DFT results

Q: What does r²SCAN+rVV10 give for Sn7GeAs8Se8 (No. 3) (at 3 GPa)?
A: The computed minimum vertical band gap is 1.487 eV.

Q: What does PBEsol give for zircon-type yttrium orthovanadate (at 1.5 GPa)?
A: The lowest optical-branch frequency at the BZ center (negative for an imaginary mode) is 76.27 cm⁻¹, the directionally averaged lattice thermal conductivity κL at 300 K is 8.675 W/m-K, the lattice thermal conductivity perpendicular to the c axis at 300 K is 7.732 W/m-K, the κL along the c axis at 300 K is 10.56 W/m-K and the average lattice thermal conductivity of the isotopically pure crystal at 300 K is 8.682 W/m-K.
In the lab, YVO4 (I41/amd) shows a thermal conductivity of 9.5 W/(m K) (single crystal, along c, undoped, approximate literature average). In the lab, YVO4 (I41/amd) at ambient pressure shows a thermal conductivity of 8.9 W/(m K) (in the basal plane, 295 K, quasi-one-dimensional flash method). In the lab, YVO4 (zircon, I41/amd) shows a thermal conductivity of 9.6 W/(m K) (single crystal, along a, 300 K, undoped).

Task: estimate the LDA result for Y3NbRu4 (No. 123).
Answer: average volume per atom 18 Å^3/atom

Q: What does PET-OMat-S (machine-learned potential) give for TaNbCo3Cu (R3m) (+1.5% biaxial strain in the (0001) plane)?
A: The average volume per atom is 13 Å^3/atom.

Task: estimate the r²SCAN result for manganese gallium nitride (Mn3GaN) (No. 221).
Answer: formation energy -0.4 eV/atom

Q: What does r²SCAN give for cubic boron nitride (biaxially strained by +2.4% in the (110) plane)?
A: The strain energy per atom is 20.45 meV per atom and the mean biaxial stress (tension positive) is 22.74 GPa.

Task: estimate the PET-OMAD-S (machine-learned potential) result for NbNi3 (No. 59) (+2% uniaxial deformation along [010]).
Answer: average volume per atom 12 Å^3/atom
When unstrained NbNi3 (Pmmn) is measured, the volume is 12.44 Å³/atom (diffraction).

Q: What does r²SCAN give for K2SnSe3 (No. 2) (biaxially strained by -1% in the (001) plane)?
A: The strain energy per atom is 0.527 meV per atom and the mean biaxial stress (tension positive) is -0.236 GPa.

Task: estimate the optPBE-vdW result for CuHg2GaTeS3 (Cm).
Answer: mixing energy relative to CuHg2GaTe4 and CuHg2GaS4 in the I-42m structure 19.73 meV per atom

Task: estimate the PBEsol result for CaPtAs2O8 (No. 12) (remark: doubtful: two programs disagree under PBEsol).
Answer: electron band mass 1.57 m_0

Q: What does HSE06 give for ZrCo2P2 (P-3m1) (at 4.5 GPa)?
A: The lowest optical-branch frequency at the BZ center (negative for an imaginary mode) is 188.7 cm⁻¹.

Task: estimate the PBEsol result for SrYAgSe3 (No. 63).
Answer: orientationally averaged effective hole mass (harmonic average) 0.363 m_0, modulus of rigidity (Hill average) 15.62 GPa, E_Hill 42.47 GPa, νH 0.360, polycrystalline longitudinal sound velocity 3.487 km s⁻¹ and polycrystalline shear wave velocity 1.633 km s⁻¹